With r²SCAN, we obtain for BiAlTa6 in F4_132 a mean atomic volume of 18.4 A^3/atom.

With r²SCAN, we obtain for Al5BeAu3 in Imm2 a density of 7.78 g/cc, a ΔE vs. competing phases of 48 meV/atom, an E_coh of 3.93 eV atom⁻¹ and a density of states at the Fermi level of 0.31 per eV per atom.

Calculations on Mn3CoP3 in Pm with r2SCAN+rVV10 yield a total magnetic moment per atom of 0.51 μB/atom.

Calculations on Co8FeBaSi4 in I4/mcm with r²SCAN yield a site magnetic moment (max.) of 2.63 μ_B, a saturation magnetization of 0.77 T, a magnitude of the spin polarization at the Fermi level of 37 % and an energy of the lowest non-ferromagnetic order relative to the ferromagnetic state of 26 meV per magnetic atom.

Calculations on VO in P2_12_12 with r2SCAN+U yield a mean atomic volume of 10.0 A^3/atom. Experimentally, VO (Fm-3m) has a volume of 8.57 Å³/atom (diffraction).

Calculations on In3La2N5 in Cmc2_1 with r²SCAN yield a mean atomic volume of 17.0 A^3/atom.

With r²SCAN, we obtain for CoNiS4 in P2_1/c a site magnetic moment (max.) of 1.27 μ_B, a saturation magnetization of 0.13 T, a magnitude of the spin polarization at the Fermi level of 100 % and an energy of the lowest non-ferromagnetic order relative to the ferromagnetic state of -24 meV per magnetic atom.

With r2SCAN+rVV10, we obtain for FeNdTe3 in Cmcm a mean atomic volume of 32.1 A^3/atom.

Calculations on Cu2TlAsS4 in I-42m with r2SCAN+rVV10 yield a theoretical electronic band gap of 0.66 eV.

Calculations on Fe7Sc4Si in P-3m1 with r²SCAN yield a total magnetic moment per atom of 0.00 μB/atom.

With r2SCAN+rVV10, we obtain for In3P2 in Cmc2_1 a formation energy per atom of -0.23 eV atom⁻¹.

Calculations on CoBiO3 in Cc with r2SCAN+U yield a theoretical direct band gap of 1.48 eV.

With r²SCAN, we obtain for Ti4Si in Fmmm a mean atomic volume of 16.4 A^3/atom.

With r2SCAN+rVV10, we obtain for a (100)-oriented GaNbMn2 surface in Fm-3m a surface formation energy of 2.09 J/m2.

With r²SCAN, we obtain for Sr3Sb2 in Pnma (non-spin-polarized) a formation energy per atom of -1.26 eV atom⁻¹.

Calculations on CoCu2Se3 in C2/m with r2SCAN+rVV10 yield a formation energy per atom of -0.14 eV atom⁻¹.

Calculations on ZrSe3 in P21/m with r2SCAN+rVV10 yield a total magnetic moment per atom of 0.00 μB/atom.

Calculations on CuCoScF7 in P-1 with r2SCAN+U yield a formation energy per atom of -2.95 eV atom⁻¹.

With r2SCAN+rVV10, we obtain for KV3Te3 in P-1 a site magnetic moment (max.) of 1.75 μ_B, a saturation magnetization of 0.00 T and an energy of the lowest non-ferromagnetic order relative to the ferromagnetic state of -194 meV per magnetic atom.

Calculations on BiPtAc in Pnma with the relaxation of a second structure type (r2SCAN) yield a DFT-calculated bandgap Eg of the half-Heusler polymorph of 0.00 eV.

With r²SCAN, we obtain for TaCO4 in P4_2/mnm a theoretical direct band gap of 3.68 eV.

Calculations on VCu3O6 in P-1 with r²SCAN yield a site magnetic moment (max.) of 0.64 μ_B and an energy of the lowest non-ferromagnetic order relative to the ferromagnetic state of -34 meV per magnetic atom.

Calculations on BiMnRhSe4 in C2/m with r2SCAN+rVV10 yield a site magnetic moment (max.) of 4.27 μ_B, a saturation magnetization of 0.00 T and an energy of the lowest non-ferromagnetic order relative to the ferromagnetic state of -25 meV per magnetic atom.

Calculations on a (131)-oriented Ta6C5 surface in C2/m with r²SCAN yield an electron work function of 3.58 eV.